Q: What does DFT-LDA give for hexagonal Mg3S2Se (P-6m2)?
A: The mean electron effective mass is 0.46 m_e.

Task: estimate the GGA-PBEsol result for orthorhombic TaNb3C4 (Pmmm) (+1.5% uniaxial strain along [001]).
Answer: density of states within about 0.2 eV of the Fermi level 0.338 states/eV per atom, energy relative to the unstrained cell 3.472 meV/atom and uniaxial stress, positive in tension 6.682 GPa

Task: estimate the SevenNet-0 (machine-learned potential) result for orthorhombic TiVO4 (Pmn2_1).
Answer: volume 16.9 Å³/atom

Task: estimate the r2SCAN meta-GGA result for tetragonal CaNb2O6 (calcium metaniobate) (P4_2/mnm) (-2.4% biaxial strain in the (001) plane).
Answer: mean electron effective mass 1.26 m_e

Q: What does r2SCAN meta-GGA give for tetragonal NbSi4C5 (I-4m2)?
A: The volume is 11.1 Å³/atom.

Q: What does HSE06@PBE give for SnPt2S6 (P-31m)?
A: The calculated band gap is 1.50 eV.

Task: estimate the DFT-LDA result for rhombohedral LaBiFe2O6 (R3) (-2% biaxial strain in the (0001) plane).
Answer: calculated band gap 0.90 eV
In the lab, unstrained LaBiFe2O6 (orthorhombic perovskite, Pnma) shows a band gap of 2.17 eV (ceramic, UV-Vis-NIR diffuse reflectance).

Q: What does PW91 give for monoclinic MoAg (P2_1/m) (remark: doubtful: it includes the strain energy of another functional's geometry)?
A: The formation energy is 0.41 eV/atom.

Q: What does DFT-LDA give for tetragonal Pd3P (I-4)?
A: The lattice constant a is 9.679 Å, the lattice constant c is 4.682 Å, the density is 10.61 g/cm³ and the mean distance to the nearest neighbour is 2.381 Å.
Experiment gives Pd3P (Pnma) a density of 10.275 g/cm³ (x-ray).

Q: What does EAM (force field) give for orthorhombic Fe3CoPt3Ni5 (Pmm2) (-1.5% biaxial strain in the (001) plane)?
A: The energy relative to the unstrained cell is 2.327 meV/atom and the mean in-plane stress, positive in tension is -2.228 GPa.

Task: estimate the GLLB-SC result for rhombohedral InGaO3 (R-3).
Answer: calculated band gap 3.70 eV
Experimentally, InGaO3 (β-Ga2O3 type, C2/m) has a band gap of 3.3 eV (approximate).

Q: What does r2SCAN meta-GGA give for monoclinic PdNiGeSi (Pm) (-2% uniaxial strain along [100])?
A: The lattice constant a is 5.364 Å, the lattice constant b is 3.473 Å, the lattice constant c is 12.01 Å, the density is 7.894 g/cm³, the mean distance to the nearest neighbour is 2.360 Å and the shortest distance from Pd to its first shell of neighbours is 2.377 Å.

Q: What does GGA-PBE give for B3Al3N5P (P3m1)?
A: The density is 3.158 g/cm³, the mean distance to the nearest neighbour is 1.706 Å, the lattice constant a is 2.972 Å, the lattice constant c is 14.73 Å and the mean distance from the B site to its first shell of neighbours is 1.716 Å.

Q: What does rev-vdW-DF2 give for monoclinic ZrBr4 (zirconium(IV) bromide) (P2/c) (on the lattice of ZrCl4)?
A: The mean electron effective mass is 1.44 m_e.

Q: What does HSE06@PBE give for anatase hafnium dioxide?
A: The calculated smallest direct gap is 6.624 eV.
Measurements on HfO2 (phase not stated) find a smallest direct gap of 5.9 eV.

Task: estimate the PBE+D3 result for monoclinic Ga8Te3Se3S2 (Pm).
Answer: calculated band gap 0.70 eV

Task: estimate the GGA-PBE result for cubic AgZn (Pm-3m) (on the lattice of CuZn).
Answer: density of states within about 0.2 eV of the Fermi level 0.217 states/eV per atom, mean Fermi velocity 14.68 10⁵ m/s, shear modulus (Hill average) 54.77 GPa, Young's modulus (Hill average) 153.4 GPa, elastic constant C11 272.7 GPa and elastic constant C12 247.1 GPa

Q: What does r2SCAN+D3(BJ)-ATM give for tetragonal In2SbP (P-4m2)?
A: The bulk modulus is 56 GPa.

Task: estimate the r2SCAN meta-GGA result for B1 lutetium monosulfide.
Answer: density of states within about 0.2 eV of the Fermi level 0.402 states/eV per atom and mean Fermi velocity 9.593 10⁵ m/s

Q: What does GGA-PBE give for monoclinic Ga6PAs5 (Cm)?
A: The hole mass (harmonic mean over directions) is 0.064 m_e.

Task: estimate the GGA-PBE result for Sn2FeNbO6 (Pmm2).
Answer: net magnetic moment 0.50 μB/atom

Task: estimate the PBE+D3(BJ) result for orthorhombic NbMo3S8 (Imm2) (-1% biaxial strain in the (001) plane).
Answer: lattice constant a 3.157 Å, lattice constant b 23.59 Å, lattice constant c 5.543 Å, density 5.127 g/cm³, mean distance to the nearest neighbour 2.403 Å and shortest distance from Nb to its first shell of neighbours 2.427 Å

Task: estimate the GFN1-xTB (tight binding) result for hexagonal InN (indium(III) nitride) (P-6m2).
Answer: energy relative to the wurtzite structure 384.6 meV/atom

Q: What does MACE-MPA-0 (machine-learned potential) give for monoclinic PtNi3Si4 (Pm) (+2.4% biaxial strain in the (010) plane)?
A: The energy relative to the unstrained cell is 6.759 meV/atom and the mean in-plane stress, positive in tension is 3.474 GPa.